formula & symmetry & case & theory & remark & result & observed \\
\hline
RbMnP & P4/nmm & - & GGA-PBEsol & - & density of states within about 0.2 eV of the Fermi level 0.801 states/eV per atom; spin polarisation near the Fermi level -50.45 %; largest spin moment on one atom 1.666 μB & ordered moment = 3.87 μB (powder, for Mn, 12.5 K, neutron diffraction) \\
Pd8SnPb3 & Pm & - & PET-MAD-S 1.6 (machine-learned potential) & - & transverse speed of sound in a polycrystal 1.270 km/s; elastic Debye temperature 164.3 K & - \\
Na2SrO2 & P-3m1 & (11-20)-oriented surface, d_slab = 9.4 Å & HISS+SOC & - & ionization potential 4.73 eV & - \\
Pb3S2I2 & - & (110)-cut slab, ~12 Å thick, indexed on the ordered crystal's axes, outermost Pb replaced by Sn & HSEsol & - & computed smallest direct gap 2.493 eV & - \\
Ti4Nb4Rh & I4/mmm & (110)-oriented surface, d_slab = 13.6 Å & rev-vdW-DF2 & doubtful: it includes the strain energy of another functional's geometry & surface energy 2.30 J/m2 & - \\
Ga4As3Sb & I-42m & neutral Ga-on-As antisite (site 1 of 2), 40 atoms/cell & HSE & - & computed widest gap near the Fermi level 0.615 eV; computed gap between filled and empty levels 0.000 eV & GaAs0.75Sb0.25 (alloy, F-43m): band gap = 1.08 eV (film, 300 K, photoemission) \\
La2CoMnO6 & R-3 & (11-20) surface, 10.9 Å film & GGA-PBEsol & - & surface energy 1.13 J/m2 & - \\
ScSe2 & P-1 & 2D slab, number of layers: 2 & PET-OMAD-S+D3(BJ) (machine-learned potential) & - & cleavage energy 0.71 J/m2 & - \\
Ti2MoCu & Fm-3m & (110) surface, 8.7 Å film & HSEsol & - & computed band gap 0.00 eV & - \\
Ca3TaN3 & Cmcm & - & PET-MAD-S 1.6 (machine-learned potential) & - & volume 16.9 Å³/atom & - \\
InAl4N4As & I-4 & - & PET-MAD-S 1.6 (machine-learned potential) & - & volume 13.3 Å³/atom & - \\
BaPt2In & P63/mmc & (10-10)-oriented surface, d_slab = 8.0 Å & GGA-PBEsol & - & work function 3.74 eV & - \\
Y2CI2 & P-3m1 & 2D slab, thickness 1 layer & rVV10 & - & ionization potential 5.23 eV & - \\
Pd2Au12AlIn & Cmmm & - & PET-OMAD-S (machine-learned potential) & - & shear modulus (Hill average) 28.17 GPa; Young's modulus (Hill average) 79.81 GPa; highest zone-centre vibration of the computed cell 197.5 cm⁻¹; energy of mixing from PdAu6In and PdAu6Al in the I4/mmm structure 5.065 meV/atom; Poisson's ratio (Hill average) 0.417; longitudinal speed of sound in a polycrystal 3.406 km/s & - \\
La2PdCuGe2 & P-6m2 & (11-20) surface, 8.6 Å film & DFT-LDA & - & density of states within about 0.2 eV of the Fermi level 0.862 states/eV per atom & - \\
Mg2Cd2Se3Te & R3m & (11-20)-oriented surface, d_slab = 10.8 Å & BEEF-vdW & - & electron affinity 4.14 eV & - \\